Calculated properties

## cubic MgNbOsGa(1 1 0) slab [F-43m], d_slab = 11.0 Å
HISS+SOC results
work function Φ: 4.31 eV

## monoclinic Sn3O4 [P21/c], copper dopant on a tin site (6-fold site), 1 of 12 replaced
r2SCAN results
remark: doubtful: the moment doesn't fit the electron count, so bands are partly filled on this k-mesh
total spin magnetic moment of the cell: 1.802 Bohr magnetons
max. atomic spin moment ms: 0.993 Bohr magnetons

## CaAuIn2 [Cmcm], (110) surface, 8.4 Å film
HISS+SOC results
computed energy gap: 0.00 eV
observed: bulk CaAuIn2 (Cmcm): band gap 0 eV (metallic, no gap)

## tetragonal NaLiBa2H6 [P4/mmm], neutral barium on the lithium site, 40-atom cell, chemical potentials of the pure elements
LDA results
remark: doubtful: it includes the strain energy of another functional's geometry
formation energy: 2.48 eV